Simulation summary

According to r2SCAN, D019 WCo3 [P63/mmc] has a ρ of 13.02 g/cm3, an E_compound − E_competing phases of 88 meV/atom, a cohesive energy Ec of 5.45 eV atom⁻¹ and a DOS at EF of 0.67 per eV per atom.

According to r2SCAN, the Fe-Pt-Al compound Fe₃Pt₈Al [P2/m, #10] has a volume per atom of 14.5 Å³/atom.

According to r2SCAN+U, the neodymium cobalt manganese oxide Nd₂CoMnO₆ [C2/m, #12] has a ρ of 7.20 g/cm3 and an E_compound − E_competing phases of 15 meV/atom.

At the r2SCAN level, Hf3TiN5 [C2/m] shows a ΔEf of -1.87 eV atom⁻¹.

At the r2SCAN level, Fe5N [C2221] shows a volume per atom of 11.0 Å³/atom.

At the the RPA on formation and cohesion (on r2SCAN's orbitals) level, berlinite (aluminum phosphate) [P3₁21, #152] shows a formation energy E_f at the RPA level of -2.87 eV atom⁻¹ and an E_coh (RPA) of 5.60 eV atom⁻¹. When AlPO4 (P3121) is measured, the formation enthalpy is -1734 kJ/mol, or -2.995 eV/atom (298.15 K, HF solution calorimetry of Juza et al.).

According to r2SCAN+U, V2WO6 [P42/mnm] has a G-modulus of 100 GPa and a Young's modulus of 261 GPa.

At the r2SCAN level, the (011̄2) surface of hematite (ferric oxide) shows an ionization potential (IP) of 5.74 eV. Measurements on Fe2O3 (hematite (alpha, corundum type), R-3c) find an ionisation energy of 6.6 eV (film, photoelectron spectroscopy).